According to r²SCAN, InPd₄Ni (space group Cmmm) (at 6 GPa) has a magnetic moment of 0.18 μ_B/atom. At the optB88-vdW level, ReSnSe₄ (space group P2/m) shows a magnetic moment of 0.16 μ_B/atom. At the HSEsol level, MnGa2SbO8 (space group Cmmm) (at 20 GPa) shows a magnetic moment of 0.17 μ_B/atom. At the GGA-PBEsol level, Ga₂CoIr₂FeMn₂ (space group P-4m2) shows a magnetic moment of 0.89 μ_B/atom. According to GGA-PBEsol, MnRb₂Cl₆ (space group Fm-3m) (tetrahedral spin order) has a magnetic moment of 0.00 μ_B/atom. At the r²SCAN level, Ni₇Ta (space group Fm-3m) (-1.5% strain applied along the [110] axis) (remark: doubtful) shows a magnetic moment of 0.29 μ_B/atom. According to GGA-PBEsol, AlCr₄N₃ (space group P6₃/mmc) has a magnetic moment of 0.79 μ_B/atom. As measured, unstrained Fe0.3Ni0.7 (alloy, Fm-3m) has a saturation moment per atom of 1.26 μB (magnetisation). At the GGA-PBEsol level, Fe3Ni7 (space group C2/m) (+4.5% biaxial strain in the (001) plane) shows a magnetic moment of 1.29 μ_B/atom. According to GGA-PBEsol, AlCuF₆ (space group P-3) ((0001) in-plane biaxial strain of -1.6%) (remark: doubtful) has a magnetic moment of 0.08 μ_B/atom. At the rev-vdW-DF2 level, V₄SSe₆Te (space group Cm) (cell parameters taken from Mo₄SSe₆Te) shows a magnetic moment of 0.29 μ_B/atom. According to LDA, Cu₃Co (space group Cmmm) has a magnetic moment of 0.30 μ_B/atom. According to GGA-PBEsol, WHfMn₂O₈ (space group Cmmm) has a magnetic moment of 0.67 μ_B/atom. According to GGA-PBEsol, NdSiO (space group C2/m) (remark: not the ground state) has a magnetic moment of 0.00 μ_B/atom. At the GGA-PBEsol level, Ga₅CrY (space group P4/mmm) (FM state) shows a magnetic moment of 0.33 μ_B/atom. At the TM level, perovskite UKO₃ shows a magnetic moment of 0.20 μ_B/atom. In the lab, RbCrS2O8 (P-3) shows a saturation moment per atom of 0.25 μB (powder, 1.8 K, magnetisation against field). According to LC-ωPBE, RbCrS2O8 (space group P-3) has a magnetic moment of 0.25 μ_B/atom.